Computed values

According to PBE0, SnTiBa₂O₆ (Fm-3m) (biaxial ε∥ = +1.6%, (001) plane) has a computed band gap of 5.12 eV.
At the rSCAN level, GaInPSb (P3m1) (biaxially strained by +2.4% in the (0001) plane, cell otherwise fixed) shows a computed band gap of 0.00 eV.
At the LDA level, LiGaBr4 (Cmmm) shows a computed band gap of 1.01 eV.
At the rev-vdW-DF2 level, PtHfSe₄ (P-3m1) (biaxially strained by -2.25% in the (0001) plane, cell otherwise fixed) shows a computed band gap of 0.00 eV.
According to GGA-PBEsol, Pt₃Co₂Si₁₀ (I4/mmm) (biaxial ε∥ = +2.4%, (001) plane) has a computed band gap of 0.00 eV.
At the HSE06 level, AlInPSb (R3m) (biaxial ε∥ = -1%, (0001) plane) shows a computed band gap of 0.75 eV.
According to HSE06@PBE, Ge₃C₅ (Cm) (remark: doubtful: the step to a band edge, which was taken from another method's bands, may not hold here) has a computed band gap of 0.91 eV.
According to GW (G0W0@PBEsol), GaCuCl₄ (P2/m) has a computed band gap of 1.81 eV.
At the PW91 level, ordered NaCl₀.₇₅Br₀.₂₅ (I4/mmm) (biaxial ε∥ = +1.5%, (100) plane) shows a computed band gap of 4.65 eV.
According to GGA-PBE, Co₃Mn₃Ge₂ (Amm2) has a computed band gap of 0.00 eV.
According to GGA-PBE, tetragonal rutile tin dioxide (remark: doubtful) has a computed band gap of 0.60 eV. In the lab, SnO2 (P42/mnm) shows a band gap of 3.7 eV (rutile, 0 K).
According to r2SCAN+D3(BJ), ReMoSe₄ (Cm) has a computed band gap of 0.00 eV.
At the HSEsol level, wurtzite silver bromide shows a computed band gap of 2.24 eV. When AgBr (phase not stated) is measured, the band gap is 2.7 eV (single crystal, 4.2 K, indirect).
At the GW (G0W0@PBE) level, GaSc₂N₃ (P-3m1) shows a computed band gap of 1.76 eV.
According to HSEsol, Cd2SeTe (P3m1) has a computed band gap of 0.86 eV.
At the r²SCAN level, SnMnCu₂ (Cmcm) (biaxial ε∥ = -1.5%, (100) plane) shows a computed band gap of 0.00 eV.
At the HSEsol level, AlKRb₂F₆ (Fm-3m) shows a computed band gap of 8.80 eV.
According to r²SCAN, Zn₂MgCd₃O₆ (P31m) (+1% [11-20] uniaxial strain) has a computed band gap of 0.76 eV.
According to GGA-PBEsol, Zn₄CdS₄Se (R3m) (biaxially strained by +1.5% in the (0001) plane, cell otherwise fixed) has a computed band gap of 1.30 eV.
According to B3LYP, ordered SnS₁.₂₅Se₀.₇₅ (P3m1) (biaxially strained by -4.5% in the (0001) plane, cell otherwise fixed) has a computed band gap of 0.93 eV. Experiment gives unstrained SnS1.25Se0.75 (alloy, P-3m1) an optical gap of 1.71 eV (300 K, piezoreflectance).
According to PBE+D3(BJ), TaWS₄ (R3m) has a computed band gap of 0.00 eV.
According to GGA-PBE, Hf2SSeTe2 (P3m1) has a computed band gap of 0.00 eV.
At the PBE+D3(BJ) level, Tl2Ga2SeTe3 (Pmm2) (at 4.5 GPa) shows a computed band gap of 0.00 eV.
At the r²SCAN level, SrAuAs (P63/mmc) (+3% biaxial strain in the (10-10) plane, other dimensions held) shows a computed band gap of 0.00 eV.